Simulation summary

LaZrTaO6 [P312] (ion: Mn4+) was studied in a hybrid's calculation of manganese's light (HSE06 ΔSCF on r²SCAN+U's structure, scaled to measurement), where its Mn⁴⁺ ²E emission energy equals 1.87 eV. Within a hybrid's calculation of manganese's light (HSE06 ΔSCF on r²SCAN+U's structure, scaled to measurement), NaInW2O8 [P2/c, #13] is found to have a Mn⁴⁺ ²E emission energy of 1.82 eV. LiCa3SbO6 [R-3c, #167] was studied in a hybrid's calculation of manganese's light (HSE06 ΔSCF on r²SCAN+U's structure, scaled to measurement), where its Mn⁴⁺ ²E emission energy equals 1.78 eV. Within a hybrid's calculation of manganese's light (HSE06 ΔSCF on r²SCAN+U's structure, scaled to measurement), monoclinic Li2ZrO3 [C2/c] is found to have a Mn⁴⁺ ²E emission energy of 1.85 eV. MgScAlO4 [P2/m, #10] was studied in a hybrid's calculation of manganese's light (HSE06 ΔSCF on r²SCAN+U's structure, scaled to measurement), where its Mn⁴⁺ ²E emission energy equals 1.95 eV. Cd2Nb2O7 [Fd-3m, #227] (ion: Mn4+) was studied in a hybrid's calculation of manganese's light (HSE06 ΔSCF on r²SCAN+U's structure, scaled to measurement), where its Mn⁴⁺ ²E emission energy equals 1.77 eV. NaBa3SbO6 [R-3c, #167] was studied in a hybrid's calculation of manganese's light (HSE06 ΔSCF on r²SCAN+U's structure, scaled to measurement), where its Mn⁴⁺ ²E emission energy equals 1.88 eV.